r²SCAN+SOC gives the titanium gallium phosphide Ti2GaP in R-3m a near-Fermi-level density of states (DOS, window half-width ≈ 0.2 eV) of 0.568 states/eV per atom and a ⟨vF⟩ of 2.361 10⁵ m/s. r2SCAN gives ordered Ge0.25Sn0.625Si0.125 in Cmm2 ((001) plane strained biaxially by -3%) a frequency of the lowest Γ-point optical mode (negative values denote imaginary frequencies) of 41.28 cm⁻¹. TM predicts that Au2RuBr6 in R-3 (remark: doubtful: it includes the strain energy of another functional's geometry) has a heat of formation of -0.22 eV per atom. PBEsol gives Rb4HI2Cl in Cmmm a G_VRH of 4.90 GPa, a polycrystalline Young's modulus (Hill) of 12.75 GPa, a maximum zone-centre phonon frequency ω_max of the modelled cell of 597.8 cm⁻¹, a Voigt-Reuss-Hill Poisson ratio ν_VRH of 0.300, a longitudinal wave velocity of the polycrystalline aggregate of 2.363 km s⁻¹ and a S-wave velocity of the polycrystalline material of 1.262 km s⁻¹. PBE0-1/3 predicts that Mg3NSb in Pm-3m has a calculated bandgap of 2.50 eV. As measured, Mg3NSb (Pm-3m) has a smallest direct gap of 1.3 eV (film, 295 K, optical absorption onset). GAM predicts that copper trifluoride in P6_322 ((10-10) plane strained biaxially by -3%) has a frequency of the lowest Γ-point optical mode (negative values denote imaginary frequencies) of 151.0 cm⁻¹. MS-PBEl predicts that CaIr2Ge2 in I4/mmm has a near-Fermi-level density of states (DOS, window half-width ≈ 0.2 eV) of 0.269 states/eV per atom. r2SCAN predicts that AlGa2NP2 in I-4m2 (under uniaxial strain of +1.5% in the [001] direction) has a strain-induced change in total energy of 1.373 meV/atom and a uniaxial stress (+ tensile, − compressive) of 1.826 GPa.